{"compound": "Nb4NiSi", "space_group": "P4/mcc, No. 124", "method": "GGA-PBE", "ρ_calc [g/cc]": 7.895, "nearest-neighbor distance averaged over all atoms [angstrom]": 2.579, "a-axis lattice constant [angstrom]": 6.227, "lattice parameter c [angstrom]": 4.972, "mean Ni-site bond distance (CN = 10) [angstrom]": 2.598}
{"compound": "wurtzite GeC", "space_group": "P6_3mc, No. 186", "method": "GGA-PBE", "ρ_calc [g/cc]": 5.755, "nearest-neighbor distance averaged over all atoms [angstrom]": 1.991, "a-axis lattice constant [angstrom]": 3.248, "lattice parameter c [angstrom]": 5.344, "minimum distance from Ge to any other atom [angstrom]": 1.991}
{"compound": "Cs2RbAsBr6", "space_group": "Fm-3m, No. 225", "system": "+1% biaxial strain in the (001) plane", "method": "r²SCAN", "ρ_calc [g/cc]": 3.675, "nearest-neighbor distance averaged over all atoms [angstrom]": 3.010, "minimum first-shell coordination distance d_min of Br [angstrom]": 2.641, "longest Br bond length in the first coordination shell [angstrom]": 2.658, "relative change in the (001) interplanar spacing [%]": -0.186}
{"compound": "ZnLu2S4", "space_group": "Fd-3m, No. 227", "method": "GGA-PBEsol", "ρ_calc [g/cc]": 5.910, "nearest-neighbor distance averaged over all atoms [angstrom]": 2.440, "a-axis lattice constant [angstrom]": 10.69, "mean Zn-site bond distance (CN = 4) [angstrom]": 2.357}
{"compound": "BP", "space_group": "P63/mmc", "method": "PBE+D3(BJ)", "ρ_calc [g/cc]": 2.256, "nearest-neighbor distance averaged over all atoms [angstrom]": 1.847, "a-axis lattice constant [angstrom]": 3.198, "lattice parameter c [angstrom]": 6.943, "minimum distance from B to any other atom [angstrom]": 1.847, "experiment": "BP (cubic, F-43m): density 2.97 g/cm³"}
{"compound": "MgAl", "space_group": "Fd-3m, No. 227", "method": "GGA-PBE", "ρ_calc [g/cc]": 2.188, "nearest-neighbor distance averaged over all atoms [angstrom]": 3.019, "a-axis lattice constant [angstrom]": 8.540}
{"compound": "3C-BaRuO3", "method": "GGA-PBEsol", "ρ_calc [g/cc]": 7.559, "nearest-neighbor distance averaged over all atoms [angstrom]": 2.153, "a-axis lattice constant [angstrom]": 3.977, "mean Ba-site bond distance (CN = 12) [angstrom]": 2.812, "experiment": "a = 4.006 Å (powder X-ray diffraction)"}
{"compound": "ZrSi5N8", "space_group": "F-43m, No. 216", "method": "GGA-PBEsol", "ρ_calc [g/cc]": 4.440, "nearest-neighbor distance averaged over all atoms [angstrom]": 1.859, "a-axis lattice constant [angstrom]": 8.012, "mean Zr-site bond distance (CN = 4) [angstrom]": 1.974}